PdPt2As2 in R-3m | hybrid DFT (HSE06) (remark: without LO-TO splitting) | maximum zone-center phonon frequency (no LO-TO splitting): 215 1/cm
CBrN in Pmmn, at 6 GPa | HSE06+D3 (remark: without LO-TO splitting) | maximum zone-center phonon frequency (no LO-TO splitting): 2349 1/cm [experimental value: CBrN (Pmmn) at ambient pressure: highest zone-centre phonon 2190 cm⁻¹ (polycrystal, 78 K, Raman)]
K2CdSiTe4 in I-42m | PET-OMAD-S (machine-learned potential) (remark: without LO-TO splitting) | maximum zone-center phonon frequency (no LO-TO splitting): 334 1/cm
Cd2Hg3S2Te3 in R3m | DFT (PBEsol) (remark: without LO-TO splitting) | maximum zone-center phonon frequency (no LO-TO splitting): 278 1/cm
ZrRuAl in Cmcm | MACE-MPA-0 (machine-learned potential) (remark: without LO-TO splitting) | maximum zone-center phonon frequency (no LO-TO splitting): 331 1/cm
GeTl2Se2O8 in R-3m | DFT (r2SCAN) (remark: without LO-TO splitting) | maximum zone-center phonon frequency (no LO-TO splitting): 916 1/cm
CuAuZnPbSe4 in I-4 | DFT (r2SCAN) (remark: without LO-TO splitting) | maximum zone-center phonon frequency (no LO-TO splitting): 202 1/cm
Ba2CaGeTe4 in P2/m | DFT (PBEsol) (remark: without LO-TO splitting) | maximum zone-center phonon frequency (no LO-TO splitting): 183 1/cm
h-BN in P63/mmc, +3% shear strain between [0001] and [1-100] | rev-vdW-DF2 (remark: doubtful: the differences between the cells may be largely numerical noise or rounding; without LO-TO splitting) | maximum zone-center phonon frequency (no LO-TO splitting): 1352 1/cm [experimental value: unstrained BN (hexagonal, P63/mmc): highest zone-centre phonon 1370 cm⁻¹ (Lorentz oscillator parameters from literature infrared data)]
HfRhPdAg in Pmmm | DFT (PBEsol) (remark: without LO-TO splitting) | maximum zone-center phonon frequency (no LO-TO splitting): 216 1/cm
Zr2RuSi2 in Immm, +0.5% uniaxial strain along [001] | PET-OMat-S (machine-learned potential) (remark: without LO-TO splitting) | maximum zone-center phonon frequency (no LO-TO splitting): 423 1/cm
Zr2PdH2 in I4/mmm | SevenNet-0 (machine-learned potential) (remark: without LO-TO splitting) | maximum zone-center phonon frequency (no LO-TO splitting): 1162 1/cm